{"formula": "WAlO4", "sg": "Cmmm", "case": "+3.6% biaxial strain in the (010) plane", "experimental value": "unstrained WAlO4 (C2/m): volume = 9.78 Å³/atom (diffraction)", "xc": "GGA-PBEsol", "cell volume per atom [Å3/atom]": 10.4}
{"formula": "Ba2Pt", "sg": "R-3m", "xc": "r²SCAN+rVV10", "cell volume per atom [Å3/atom]": 44.4}
{"formula": "ScAl3N4", "sg": "P3m1", "xc": "MACE-MPA-0 (machine-learned potential)", "cell volume per atom [Å3/atom]": 11.6}
{"formula": "Mg8Se5S3", "sg": "I4/mmm", "xc": "PET-OMAD-S+D3(BJ) (machine-learned potential)", "cell volume per atom [Å3/atom]": 18.4}